- In4AlP4Sb (R3m), +0.5% uniaxial strain along [0001]: GFN1-xTB (tight binding) energy relative to the unstrained structure 0.182 meV per atom, uniaxial stress σ (positive in tension) 0.423 GPa
- NbPd4Au3 (I4/mmm): PET-OMat-S (machine-learned potential) compression modulus 156 GPa
- In6Rh4Sc3Hf3 (Amm2): DFT (LDA) (remark: doubtful: it includes the strain energy of another functional's geometry) formation energy -0.7 eV per atom
- ScHI2 (R3m): LDA+U CBM effective mass 1.03 m_0
- CuAu5Ag4 (P2/m): DFT-PBEsol formation energy 0.0 eV per atom
- GaAl2Bi3 (P3m1): DFT-PBEsol formation energy 0.1 eV per atom
- Sn2Mn3 (Pnma), under biaxial strain of -1.5% in the (001) plane: hybrid DFT (HSE06) (remark: doubtful) energy relative to the unstrained structure 3.512 meV per atom, direction-averaged in-plane stress σip (positive for tension) -1.778 GPa
- rock-salt lanthanum monosulphide (Fm-3m): AM05 mean atomic volume 25 Å3/atom; vs observed: volume = 25.08 Å³/atom (diffraction)